Simulation summary

Ca3Ga3TaSi2O14 (space group P321) was studied in HSE06, where its calculated least direct gap equals 5.98 eV and its calculated band gap with spin-orbit coupling equals 5.87 eV.
LuVO3 perovskite was studied in r2SCAN, where its calculated band gap equals 0.3 eV.
BaSi6N8(110) surface (space group Imm2) was studied in G₀W₀@r²SCAN, with the vacuum from r²SCAN, where its electron affinity by G0W0 at the most stable face equals 0.08 eV and its ionisation energy by G0W0 at the most stable face equals 5.31 eV.
Within r2SCAN, L12 MnZn3 is found to have a volume of 14 Å³ per atom. Experiment gives it a volume of 14.38 Å³/atom (diffraction).